Computed values

Calculations on the CuCdZnTe3(0001) surface [P-3m1, no. 164] with r2SCAN+rVV10 yield a specific surface energy of 0.18 J/m².

With r2SCAN+U, we obtain for NiTc2O8 [P2_13, no. 198] a mean atomic volume of 16.0 Å³ per atom.

Calculations on CoIrGe2 [Pmn2_1, no. 31] with r2SCAN meta-GGA yield a largest atomic magnetic moment of 0.97 Bohr magnetons, a μ0M of 0.00 T, a modulus of the electron spin polarization P(EF) of 0.00 % and an energy advantage of parallel spin alignment over the best alternative arrangement of -17 meV per magnetic atom.

Calculations on the (11-22) surface of La3Y2Ge3 [P63/mcm] with r2SCAN meta-GGA yield a workfunction of 3.12 eV.

With r2SCAN+rVV10, we obtain for LiCuAl2Te4 [I-4, no. 82] a bulk elastic modulus of 44 GPa.

With r2SCAN meta-GGA, we obtain for the Y2HfSnW2O12(013) surface [P2, no. 3] (remark: may be polar) a specific surface energy of 0.72 J/m².

Experiment gives K2Pb2O3 (I213) a volume of 21.31 Å³/atom (diffraction). Calculations on K2Pb2O3 [I2_13, no. 199] with r2SCAN+rVV10 yield a mean atomic volume of 20.8 Å³ per atom.

Calculations on the Zr6Pd2Au(001) surface [I4/mmm, no. 139] with r2SCAN meta-GGA yield a workfunction of 4.66 eV.

Calculations on CaZnPbAs2 [R-3m, no. 166] with rev-vdW-DF2 yield an energy cost of exfoliation per unit area (ΔE_exf) of 22.6 meV/Å².

Calculations on LiSr4B3N6 [Im-3m, no. 229] with an estimate of Ce³⁺'s light (r2SCAN+U ΔSCF and a learned potential's force constants) yield an estimated Ce³⁺ Stokes shift of 0.26 eV and an estimated spectral width of each of the two luminescence bands of trivalent cerium at 300 K of 214 meV.

Calculations on Cu6B3CN4 [P3m1] with r2SCAN+rVV10 yield a mean atomic volume of 8.7 Å³ per atom.

With r2SCAN meta-GGA, we obtain for CeNb3O9 [Pmma, no. 51] a calculated density of 5.20 g/cc, an energy relative to competing phases of 18 meV/atom and a cohesive energy of the solid of 6.86 eV per atom.

With r2SCAN meta-GGA, we obtain for ScAl3F12 [R-3c, no. 167] a bulk elastic modulus of 32 GPa.

Calculations on the neutral O vacancy in pyrochlore Hg2Ta2O7 with r2SCAN meta-GGA yield a total magnetic moment difference (cell with one vacancy minus perfect cell) of 0.00 Bohr magnetons.

Calculations on Ti4Sn2O9 [C2, no. 5] with r2SCAN meta-GGA yield a computed minimum direct band gap of 0.51 eV.

In experiments on CdTe (F-43m), the cohesive energy is 2.06 eV per atom (heats of formation). In experiments on CdTe (zincblende, F-43m), the density is 5.87 g/cm³. With r2SCAN+rVV10, we obtain for CdTe (cadmium telluride) [Pm-3n, no. 223] a calculated density of 4.60 g/cc and a cohesive energy of the solid of 2.28 eV per atom.

Calculations on ZrCl4 (zirconium tetrachloride) [P2_12_12, no. 18] with r2SCAN+rVV10 yield an energy cost of exfoliation per unit area (ΔE_exf) of 13.2 meV/Å².

Calculations on W17InAs2 [P4/mmm, no. 123] with r2SCAN meta-GGA yield an area-averaged γ of the equilibrium crystal shape (ECS) of 0.71 J/m², an area fraction of the dominant facet family in the Wulff shape of 82 %, a flatness of the Wulff construction of 8.98, an elongation of the equilibrium crystal shape of 1 and a particle sphericity from the Wulff construction of 0.46.

Calculations on TlSbO3 [R3m] with an optimally tuned hybrid with spin-orbit coupling yield a computed Eg of 2.50 eV.

As measured, Ga2.25As0.75Se2.25 (alloy, sphalerite, F-43m) has a band gap of 1.7 eV (conductivity and Hall vs temperature). Calculations on Ga3AsSe3 [Pmm2] with HSE06 hybrid DFT yield a computed Eg of 1.47 eV.

Calculations on the CaNiSi2(110) surface [Cmcm, no. 63] (treated as non-magnetic) with r2SCAN meta-GGA yield a specific surface energy of 1.13 J/m².

With RPBE, we obtain for the La5Au2Bi3Sb2(001) surface [I4/mmm, no. 139] an adsorption energy of atomic hydrogen at the GGA-RPBE level of 0.38 eV.

With r2SCAN+rVV10, we obtain for Cs4RbTh10Ga24 [Pmma, no. 51] a mean atomic volume of 28.9 Å³ per atom.

Calculations on gamma-silver tungstate with r2SCAN meta-GGA yield a mean atomic volume of 14.6 Å³ per atom.

Calculations on the Pt11Ge6(101) surface [Amm2, no. 38] with DFT (PBEsol) yield a specific surface energy of 1.29 J/m².

Calculations on HfTi3O8 [P-1] with r2SCAN+rVV10 yield a bulk elastic modulus of 189 GPa.

With r2SCAN+rVV10, we obtain for Ba2La2ThSb3S2 [I4/mmm, no. 139] a calculated density of 6.06 g/cc, a cohesive energy of the solid of 5.17 eV per atom and a total density of states (TDOS) at EF of 0.267 per eV per atom.

Calculations on interstitial He in Ca2Ta4C5 [P-3m1] with r2SCAN meta-GGA yield a Δμ_tot of the cell upon incorporation of a single He atom of 0.00 Bohr magnetons.

Calculations on LaTaO4 (lanthanum tantalate) [P2/c, no. 13] with r2SCAN meta-GGA yield a calculated density of 7.69 g/cc, an energy relative to competing phases of -51 meV/atom and a cohesive energy of the solid of 7.39 eV per atom.

With r2SCAN meta-GGA, we obtain for the LiMgAlO3(11-22) surface [P3_112, no. 151] a specific surface energy of 1.05 J/m².

With r2SCAN meta-GGA, we obtain for NiPd5 [Cmmm, no. 65] a formation energy of 0.00 eV per atom.

With r2SCAN meta-GGA, we obtain for Mn3PtB4 [Pmmm, no. 47] a total magnetic moment per atom of 0.00 μB/atom.